Calculated properties

| crystal | symmetry | functional | volume [Å³ per atom] | experimental value |
|---|---|---|---|---|
| ordered Mg0.75Zn0.25O | Cmmm | HSE | 9.4 | - |
| Mg12TeS11 | P21/m | r²SCAN | 18.3 | - |
| Hf7In2N8 | P-6m2 | r²SCAN | 13.3 | - |
| HfSi2N4 | R-3m | r²SCAN | 11.7 | - |
| LiNaO | P4/nmm | r²SCAN | 10.8 | - |
| Na2W6N9 | P-62m | r²SCAN | 11.2 | - |
| Sc7NiS6 | R-3 | r²SCAN | 17.8 | - |
| ZnBeC2N4 | I-42d | r²SCAN | 11.1 | - |
| Nb4C5 | Pm | r²SCAN | 11.3 | - |
| Rh11Gd5 | P3m1 | r²SCAN | 17.6 | - |
| Y16InSi11 | P-4 | r²SCAN | 24.7 | - |
| PtGe | P213 | r²SCAN | 16.5 | PtGe (Pnma): volume 16.08 Å³/atom (diffraction) |